DFT results

Task: estimate the PBE0@PBE result for Al5InGa2Te3Se5 (Pm).
Answer: calculated energy band gap 2.24 eV

Q: What does PW91 give for the (110) surface of rock-salt ZrC (Fm-3m) (11.6 Å film)?
A: The calculated energy band gap is 0.00 eV.

Q: What does DFT-PBEsol give for arsenopyrite-type RuSbS?
A: The calculated energy band gap is 0.93 eV.

Q: What does HSE06@PBE give for a (10-10)-oriented AlN surface (thickness t = 10.8 Å)?
A: The calculated energy band gap is 3.95 eV.
Experimentally, bulk AlN (adamantine, P63mc) has a band gap of 6.2 eV (300 K).

Task: estimate the DFT-r2SCAN result for a sheet of BiSbS3 (P21/m) (2 layers).
Answer: calculated energy band gap 0.88 eV

Q: What does HSE06@PBE give for a sheet of 3R-MoS₂ (N = 4 layers) (remark: doubtful: the step to a band edge, which was taken from another method's bands, may not hold here)?
A: The calculated energy band gap is 1.39 eV.

Task: estimate the PBE+D3 result for ZnGeO3 (R32).
Answer: calculated energy band gap 1.27 eV

Task: estimate the HSE06@PBE result for a sheet of delta-GaSe (P6₃mc, hexagonal) (layer number N = 1).
Answer: calculated energy band gap 2.85 eV
In the lab, GaSe (P63mc) shows a band gap of 3.5 eV (film, 1 layer, 77 K, scanning tunnelling spectroscopy).

Q: What does GLLB-SC give for beta-Si₃N₄?
A: The calculated energy band gap is 7.41 eV.
In experiments on Si3N4 (amorphous), the band gap is 5.0 eV (stoichiometric).

Q: What does DFT-HSE06 give for a (11-20)-oriented ordered Ga₀.₅Al₀.₅As₀.₅Sb₀.₅ surface (R3m, rhombohedral) (thickness t = 8.5 Å)?
A: The calculated energy band gap is 1.54 eV.

Q: What does DFT-r2SCAN give for ordered Mg₀.₇₅Zn₀.₂₅Se₀.₂₅S₀.₇₅ (Amm2, orthorhombic)?
A: The calculated energy band gap is 1.52 eV.

Q: What does HSE06@PBE give for a (1 0 0)-oriented polar orthorhombic ZrO₂ surface (thickness t = 7.9 Å)?
A: The calculated energy band gap is 5.49 eV.
Experimentally, bulk ZrO2 (phase not stated) has a band gap of 5.6 eV.

Task: estimate the r2SCAN+D3(BJ) result for CdNa₆Br₈ (Fm-3m, cubic).
Answer: calculated energy band gap 4.07 eV

Q: What does PW91 give for a sheet of Ta3CrTe8 (remark: not the ground state)?
A: The calculated energy band gap is 0.00 eV.

Task: estimate the DFT-HSE06 result for a sheet of GeBi₂Te₄ (R-3m, rhombohedral) (N = 2 layers).
Answer: calculated energy band gap 1.10 eV
Experiment gives bulk GeBi2Te4 (R-3m) a band gap of 0.2 eV (0 K).

Task: estimate the DFT-PBE result for Ti₁₂BCSi₄ (P-62m, hexagonal).
Answer: calculated energy band gap 0.00 eV

Task: estimate the HSEsol result for a sheet of CdNiCl4 (C2/m) (2 layers).
Answer: calculated energy band gap 4.21 eV

Q: What does HSE06@PBE give for a (11-20)-oriented hexagonal ZnS surface (thickness t = 5.8 Å)?
A: The calculated energy band gap is 3.84 eV.
Measurements on bulk ZnS (2H, P63mc) find a band gap of 3.91 eV (2 K, gap at Gamma).

Task: estimate the DFT-r2SCAN result for a (0001)-oriented Fe₃Re surface (P6₃/mmc, hexagonal) (thickness t = 10.0 Å) (remark: doubtful).
Answer: calculated energy band gap 0.00 eV

Task: estimate the DFT-PBE result for CrWMoO9 (P2/m).
Answer: calculated energy band gap 0.00 eV

Q: What does DFT-PBEsol give for ordered Hf₀.₅Zr₀.₅GeO₄ (I-4, tetragonal)?
A: The calculated energy band gap is 3.77 eV.

Q: What does DFT-PBE give for a (0 1 0)-oriented AlGa₂PAs₂ surface (Imm2, orthorhombic) (thickness t = 4.0 Å)?
A: The calculated energy band gap is 1.78 eV.

Task: estimate the HSE06@PBE result for a sheet of WSSe (R3m, rhombohedral) (N = 3 layers).
Answer: calculated energy band gap 0.99 eV
In experiments on WSSe (R3m), the optical gap is 1.77 eV (film, 1 layer, 295 K, micro-photoluminescence peak).

Q: What does LAK give for zinc-blende HgSe (F-43m, cubic)?
A: The calculated energy band gap is 0.00 eV.
Experimentally, HgSe (F-43m) has a band gap of 0.0 eV (zero-gap material).

Q: What does HSEsol give for Zn₂MgO₃ (P3m1, trigonal)?
A: The calculated energy band gap is 2.79 eV.
When Zn2MgO3 (alloy, P63mc) is measured, the band gap is 3.99 eV (film, optical transmission).

Task: estimate the HSE06@PBE result for the (010) surface of HfZrO4 (Pc) (5.0 Å film).
Answer: calculated energy band gap 5.19 eV

Task: estimate the optB86b-vdW result for a (1 0 0)-oriented NiSi surface (Pmmn, orthorhombic) (thickness t = 17.7 Å).
Answer: calculated energy band gap 0.00 eV
As measured, bulk NiSi (Pnma) has a band gap of 0 eV (metallic, no gap).

Q: What does DFT-PBEsol give for the (100) surface of Al3N2As (Imm2) (8.2 Å film)?
A: The calculated energy band gap is 1.44 eV.

Task: estimate the DFT-HSE06 result for a (1 0 0)-oriented ordered Hf₀.₅Zr₀.₅Se₂ surface (I-4m2, tetragonal) (thickness t = 5.3 Å).
Answer: calculated energy band gap 1.60 eV

Q: What does DFT-HSE06 give for SnPbSTe (R3m, rhombohedral)?
A: The calculated energy band gap is 0.35 eV.

Task: estimate the PBE+D3(BJ) result for a (0 1 0)-oriented AlBNP surface (Cm, monoclinic) (thickness t = 6.1 Å).
Answer: calculated energy band gap 1.26 eV

Q: What does HSE06@PBE give for a (1 1 0)-oriented pyrite-type ZnSe₂ surface (thickness t = 4.4 Å)?
A: The calculated energy band gap is 1.93 eV.